Computed values

Crystal; Symmetry; System; expt.; Functional; Remark; Maximum zone-center phonon frequency (no LO-TO splitting) [cm⁻¹]
GaCo₂Sr₂Ge; P4mm, tetragonal; -; -; GGA-PBEsol; without LO-TO splitting; 278
Sn₂HgMgAs₃P; P1, triclinic; biaxial ε_∥ = +1.5%, (001) plane; -; GGA-PBEsol; without LO-TO splitting; 332
Ga₃AlSe₆; P1, triclinic; -; -; B3LYP; without LO-TO splitting; 390
PbLi₂Te₃; Imm2, orthorhombic; -; -; PET-OMat-S (machine-learned potential); without LO-TO splitting; 321
Ba2IrCu; R3m; at 0.5 GPa; -; GGA-PBEsol; without LO-TO splitting; 200
GaCl₂Br; C2/m, monoclinic; under an applied pressure of 6 GPa; -; rVV10; without LO-TO splitting; 432
ceria (CeO2); Fm-3m; -; highest zone-centre phonon 465 cm⁻¹ (fluorite); r2SCAN meta-GGA; without LO-TO splitting; 435
SrCa2As2; P-3m1; +2.4% biaxial strain in the (0001) plane; -; r²SCAN+D3(BJ)-ATM; without LO-TO splitting; 209
InAuPd₂; P4/mmm, tetragonal; -; -; HISS; without LO-TO splitting; 182
Ba₂N; P4/nmm, tetragonal; -; -; PET-MAD-S 1.6 (machine-learned potential); without LO-TO splitting; 507
GaInSb₂; Pmm2, orthorhombic; -; -; PET-OMAD-S (machine-learned potential); without LO-TO splitting; 154
InScSb₂Te₆; R3m, rhombohedral; -; -; r²SCAN+rVV10; without LO-TO splitting; 234